Formula & Space group & System & Theory & Remark & Cell volume per atom [A^3/atom] & expt. \\
\hline
CuFeCr$_4$S$_8$ & F$\bar{4}$3m, no. 216 & - & MACE-MPA-0 (machine-learned potential) & not the ground state & 17.4 & volume = 17.36 Å³/atom (diffraction) \\
TiO$_2$ (titania) & Pnma, no. 62 & +4.5% isotropic strain within the (010) plane & Buckingham (force field) & doubtful: it relaxed to a cell whose proportions differ from the given one's by over 8% & 18.4 & unstrained TiO2 (P42/mnm): volume = 10.39 Å³/atom (300 K, diffraction) \\